## La6Pt3Cd2As7 (R3m)
DFT-r2SCAN results
cell volume per atom: 25 Å³ per atom

## C2H5OCl (No. 4)
r2SCAN+D4 results
cell volume per atom: 11 Å³ per atom

## Ba4CaCdBi4 (I222)
DFT-PBEsol results
cell volume per atom: 40 Å³ per atom

## MnCo2NiC (P4/mmm)
DFT-r2SCAN results
cell volume per atom: 11 Å³ per atom

## SrCo2BeSi (I4mm)
DFT-r2SCAN results
cell volume per atom: 16 Å³ per atom

## MgHf2Ge2 (No. 127), spin polarization neglected
DFT-r2SCAN results
cell volume per atom: 19 Å³ per atom

## GdRuPO (No. 129)
DFT-r2SCAN results
cell volume per atom: 16 Å³ per atom

## Ge2Sb2Te5 (No. 156)
r2SCAN+rVV10 results
cell volume per atom: 30 Å³ per atom

## tetragonal BiOBr (P4/nmm)
r2SCANh results
cell volume per atom: 22 Å³ per atom
expt.: volume = 20.64 Å³/atom (diffraction)

## Lu2Ni6Zn11 (No. 155)
DFT-r2SCAN results
cell volume per atom: 14 Å³ per atom

## SmI2Br (No. 12)
r2SCAN+rVV10 results
cell volume per atom: 43 Å³ per atom

## K2Ba2OTe2 (No. 139)
r2SCAN+rVV10 results
cell volume per atom: 33 Å³ per atom

## IrVO4 (No. 113)
r2SCAN+rVV10 results
cell volume per atom: 10 Å³ per atom

## P (P63/mmc)
optB86b-vdW results
cell volume per atom: 15 Å³ per atom
expt.: P (Cmce): volume = 19.03 Å³/atom (293 K, diffraction)

## AgBaCuO4 (No. 12)
DFT-r2SCAN results
cell volume per atom: 16 Å³ per atom

## Sr3InO (Pm-3m)
DFT-PBE results
cell volume per atom: 29 Å³ per atom